DFT results

| Crystal | Space group | Theory | Computed smallest valence-to-conduction band separation at the same k-point [eV] | measured |
|---|---|---|---|---|
| FeGe(OH)₆ | No. 1 | PBE+U | 2.65 | - |
| topaz-OH (Al₂SiO₄(OH)₂) | No. 62 | vdW-DF2 | 5.14 | - |
| fluorite CdF₂ | - | r2SCAN0 | 7.06 | smallest direct gap = 8.4 eV |
| matlockite-type BaClF | - | PBE0 | 7.59 | - |